Calculated properties

Li₂SrSnS₄ (lithium strontium tin sulfide) (I4̄2m, no. 121) by r²SCAN -> hole mass (harmonic mean over directions) 0.875 m_e
Rb₂Fe₂Nb₄O₁₃ (rubidium iron niobium oxide) (C2/m, no. 12) by r²SCAN -> largest spin moment on one atom 3.670 μB
GaAlAs₂ (gallium aluminum arsenide) (P3m1, no. 156) by GGA-PBEsol -> formation energy -0.37 eV/atom
α-quartz SiO2 (P3221), -2% biaxial strain in the (0001) plane by GGA-PBE -> energy relative to the unstrained cell 3.371 meV/atom, mean in-plane stress, positive in tension -1.695 GPa
La₂CoO₄ (lanthanum cobalt oxide) (Cmmm, no. 65) by GGA-PBEsol (remark: not the ground state) -> magnetic moment 0.00 μB/atom
Te (P3₁21, no. 152) by r2SCAN+D4 (remark: doubtful) -> energy relative to the C2/m structure -66.54 meV/atom
Zr₂S₃Se, sheet, in the unit cell of Mo₂S₃Se by DFT-LDA -> density of states within about 0.2 eV of the Fermi level 0.389 states/eV per atom
LaB₆ (lanthanum boride) (Pm3̄m, no. 221), shear strain of +4.5% between the [110] and [001] directions by GGA-PBE -> lowest optical phonon at the zone centre (negative if imaginary) 159.5 cm⁻¹
Ti2SiGe (C2/m), +1.2% biaxial strain in the (001) plane by PET-MAD-S 1.6 (machine-learned potential) -> energy relative to the unstrained cell 2.348 meV/atom, mean in-plane stress, positive in tension 2.001 GPa
YNbO4 (P21/c), -1% biaxial strain in the (100) plane by DFT-LDA -> volume 12.6 Å³/atom [experiment: unstrained YNbO4 (C2/c): volume = 12.22 Å³/atom (diffraction)]
InAl₄GaN₆ (indium aluminum gallium nitride) (P3m1, no. 156) by GW (G0W0 from PBE) -> calculated smallest direct gap 2.761 eV
AgSbOS (P3m1) by MACE-MPA-0 (machine-learned potential) (remark: doubtful: it relaxed to a cell whose proportions differ from the given one's by over 8%) -> formation energy -0.43 eV/atom
FeCo₂Pt intermetallic (P2/m, no. 10) by CHGNet 0.3.0 (machine-learned potential) -> volume 12.3 Å³/atom
CuPt-ordered AlInP₂, uniaxial ε_[112̄0] = +2.25%, ε_⊥ = 0 by GGA-PBE -> mean distance to the nearest neighbour 2.438 Å, shortest distance from In to its first shell of neighbours 2.539 Å, longest distance from In to its first shell of neighbours 2.593 Å
Ag5LiF6 (P-3m1) by GGA-PBE -> calculated band gap 0.00 eV
CuCdZn₂O₄ (copper cadmium zinc oxide) (Pm, no. 6) by GGA-PBE -> density of states within about 0.2 eV of the Fermi level 0.292 states/eV per atom, spin polarisation near the Fermi level -93.74 %, largest spin moment on one atom 0.581 μB
Ba₂AlVS₆ (barium aluminum vanadium sulfide) (P4/mmm, no. 123) by GGA-PBE -> density 4.140 g/cm³, mean distance to the nearest neighbour 2.563 Å, lattice constant a 4.767 Å, lattice constant c 9.621 Å, mean distance from the S site to its first shell of neighbours 2.375 Å
ZrSrO₂S (P4/mmm, no. 123) by GW (G0W0 from PBEsol) -> calculated band gap 3.07 eV
MnSe (manganese selenide) (R3̄m, no. 166) by r²SCAN -> largest spin moment on one atom 4.372 μB
GeSiO4 (Cmmm), on the lattice of SnSiO4 by GW (G0W0 from PBEsol) -> calculated band gap 2.95 eV
VAlO₃ (vanadium aluminum oxide) (R3̄, no. 148) by r²SCAN (remark: doubtful: it includes the strain energy of another functional's geometry) -> energy relative to the R32 structure -19.85 meV/atom
TiAu₂ intermetallic (I4/mmm, no. 139), (001) biaxial strain, ε = +0.8% by GGA-PBEsol -> density of states within about 0.2 eV of the Fermi level 0.607 states/eV per atom, mean Fermi velocity 1.974 10⁵ m/s, spin polarisation near the Fermi level 33.49 %, largest spin moment on one atom 0.217 μB, energy relative to the unstrained cell 1.640 meV/atom, mean in-plane stress, positive in tension 2.175 GPa
Cd2SeTe (P3m1), +1.5% biaxial strain in the (0001) plane by PBE+D3 (remark: without LO-TO splitting) -> highest zone-center phonon 172 cm-1
Sb₂Se₂Te, sheet by GGA-PBEsol -> lattice constant a 4.069 Å, mean distance to the nearest neighbour 2.856 Å, height between the outermost atoms 7.113 Å
Mg₃P₂ (magnesium phosphide) (Pn3̄m, no. 224), +1.5% biaxial (111) strain at constant perpendicular cell length by GGA-PBE -> mean distance to the nearest neighbour 2.620 Å, shortest distance from P to its first shell of neighbours 2.618 Å, longest distance from P to its first shell of neighbours 2.644 Å
PdO₂ (palladium oxide) (P4₂/mnm, no. 136), at a pressure of 2 GPa by PW91 -> density of states within about 0.2 eV of the Fermi level 0.854 states/eV per atom
AlB2-type ScB₂, at a pressure of 6 GPa by GGA-PBEsol -> volume 9.6 Å³/atom [experiment: ScB2 (P6/mmm) at ambient pressure: volume = 10.08 Å³/atom (diffraction)]
hexagonal diamond Si (P63/mmc), +1.2% biaxial strain in the (0001) plane by DFT-LDA -> volume 20.1 Å³/atom [experiment: unstrained Si (Fd-3m): volume = 20.02 Å³/atom (300 K, diffraction)]
HfSiO4 (I-4m2) by HSE -> calculated band gap 5.63 eV [experiment: HfSiO4 (amorphous): band gap = 6.0 eV]
w-BN by vdW-DF-cx -> volume 6.0 Å³/atom [experiment: BN (F-43m): volume = 5.91 Å³/atom (diffraction)]
Al₃Ga₃NAs₅ (Pmm2, no. 25), (001) biaxial strain, ε = +0.8% by optB88-vdW -> calculated smallest direct gap 0.571 eV
HfSi₃C₂Ge₂ (P3m1, no. 156) by DFT-LDA -> density of states within about 0.2 eV of the Fermi level 0.332 states/eV per atom